Simulation summary

According to PBE, Hf2GeSiO8 (I-4) (+1.5% biaxial strain in the (110) plane) has a lattice constant c of 10.72 Å, a density ρ of 7.786 g/cm3, an average nearest-neighbor distance ⟨dNN⟩ of 1.799 Å, a smallest first-neighbour distance of germanium of 1.790 Å, a longest Ge–neighbour distance in the first coordination sphere of 1.797 Å and a strain perpendicular to the (110) plane of -1.111 %.

At the PBEsol level, Ta4Ru2C3N3 (P-62m) (-1.5% biaxial strain in the (10-10) plane) shows a lattice constant c of 5.593 Å, a density ρ of 13.46 g/cm3, an average nearest-neighbor distance ⟨dNN⟩ of 2.161 Å, a smallest first-neighbour distance of nitrogen of 2.151 Å, a longest N–neighbour distance in the first coordination sphere of 2.274 Å and a strain perpendicular to the (10-10) plane of 1.089 %.

According to PBEsol, Li2TaNbO6 (C2) (-2% uniaxial strain along [010]) has a longest Nb–neighbour distance in the first coordination sphere of 2.014 Å and a mean lateral strain ε_lat of 0.232 %.

At the PBE level, L10 AuCu shows a formation energy per atom of -0.06 eV atom⁻¹. As measured, it has a formation enthalpy of -18 kJ/mol (at 320 K, by liquid tin solution calorimetry).

According to LDA (VWN), Zr6NiZn (Pm-3) (+1.6% uniaxial strain along [111]) has an electronic DOS in a window of about ±0.2 eV centered on the Fermi energy of 1.287 states/eV per atom.

According to MACE-MPA-0 (machine-learned potential), TiCo2Al (P4/mmm) (+2% biaxial strain in the (110) plane) has an E(ε) − E(0) of 8.186 meV/atom and a mean in-plane stress σ∥ (positive = tensile) of 5.315 GPa.

At the AM05 level, SrBaRu2O6 (Fm-3m) (-1.5% biaxial strain in the (001) plane) (remark: doubtful) shows a magnetic moment per atom of 0.30 μB per atom.

At the PBEsol level, a sheet of NiFePBr (+1.6% uniaxial strain in its plane, at right angles to a shortest lattice vector, other dimensions held) shows a wavenumber of the lowest-lying optical phonon at the Brillouin zone centre (negative if imaginary) of 94.21 1/cm.